First-principles data

WC gives SnSe (Pm-3m) a DOS near EF (about ±0.2 eV) of 0.507 states/eV per atom and a mean Fermi velocity ⟨vF⟩ of 7.623 10⁵ m/s.
MACE-MPA-0 (machine-learned potential) gives rhombohedral BaInAlO4 (barium indium aluminum oxide) (#160) a formation enthalpy of -2.3 eV atom⁻¹.
PBE gives orthorhombic Na6Cl5Br (#65) (-1% biaxial strain in the (010) plane) a longest Na–neighbour distance in the first coordination sphere of 2.974 angstrom and an ε⊥ (normal to the (010) plane) of 0.499 %.
PBEsol predicts that SiSn (P63/mmc) (remark: doubtful: it includes the strain energy of another functional's geometry) has a ΔE relative to P2/c of 108.5 meV per atom.
PBEsol predicts that rhombohedral CdGeO3 (#167) (-2% biaxial strain in the (0001) plane) has a mean atomic volume of 10 A^3/atom. As measured, unstrained CdGeO3 (C2/c) has a volume of 12.98 Å³/atom (diffraction).
PBE0@PBE gives monoclinic In5AlN6 (indium aluminum nitride) (#8) (+0.75% uniaxial strain along [100]) (remark: doubtful: the smearing may have much effect on the result) a calculated smallest direct gap of 1.652 eV.
PBEsol predicts that tetragonal LiGaTe2 (lithium gallium telluride) (#123) has a DOS near EF (about ±0.4 eV) of 0.416 states/eV per atom.
PBE gives monoclinic InCu7O4 (indium copper oxide) (#10) (remark: doubtful: the gap is so narrow that the bands may be inverted) a CBM effective mass of 0.20 mₑ.
PBE predicts that cubic ZrO2 has a Hill-averaged shear modulus GH of 102.9 GPa, a modulus of elasticity (Hill average) of 269.4 GPa, a C12 of 93.88 GPa, a C44 of 60.18 GPa and a ν_VRH of 0.310. In experiments on it, the Young's modulus is 210 GPa (cubic), the C12 is 110 GPa (cubic, single crystal, Y2O3-stabilised, 4-20 wt% Y2O3), the C44 is 60 GPa (cubic, single crystal) and the Poisson's ratio is 0.31 (cubic, 298 K). In experiments on ZrO2 (baddeleyite, P21/c), the shear modulus is 97 GPa.
LDA gives D022-TiGa3 a DOS near EF (about ±0.2 eV) of 0.341 states/eV per atom and a mean Fermi velocity ⟨vF⟩ of 5.730 10⁵ m/s.
r²SCAN predicts that Sc2InAlO6 (R3) (+2% biaxial strain in the (0001) plane) has a mean atomic volume of 11 A^3/atom.
MACE-MPA-0 (machine-learned potential) gives monoclinic ZrTiV2O8 (zirconium titanium vanadium oxide) (#8) (remark: without LO-TO splitting) a highest Γ-point phonon frequency of 820 1/cm.